PBE predicts that monoclinic Bi₄MnS₇ in C2/m has an average volume per atom of 25.1 Å³/atom. Experimentally, it has a volume of 24.44 Å³/atom (293 K, diffraction). HSE06 gives tetragonal Li₂Mn₂O₃ in I4̄m2 a calculated bandgap of 3.06 eV. HSE06 gives monoclinic AgAuSe₂ in P2₁/c an E_form of -0.10 eV/atom. DD-r2SCANH gives high-temperature clinoenstatite (MgO₃Si) in C2/c a calculated bandgap of 8.89 eV. In experiments on MgO3Si (enstatite, Pbca), the band gap is 8.8 eV (300 K, normal-incidence specular reflectance). r2SCAN predicts that hexagonal BBeMo in P6₃/mmc has a compression modulus of 263 GPa. r2SCAN predicts that GdSi3 in Pm-3m has a mass density of 5.63 g/cm^3, a ΔE vs. competing phases of 345 meV/atom, a cohesion energy of 4.62 eV/atom and a total density of states (TDOS) at E_F of 0.50 per eV per atom. r2SCAN predicts that trigonal Cl₆LiRu₂ in P3̄1m has a max. atomic moment of 0.38 Bohr magnetons, a saturation magnetic polarisation J_s of 0.06 T, a magnitude of the spin polarization at the Fermi level of 100 % and an energy gain of the FM state over the most stable alternative spin configuration of 2 meV per magnetic atom. r2SCAN predicts that Fe5Sn3 in Cmcm has a mass density of 8.51 g/cm^3, a ΔE vs. competing phases of 113 meV/atom, a cohesion energy of 4.03 eV/atom and a total density of states (TDOS) at E_F of 0.35 per eV per atom.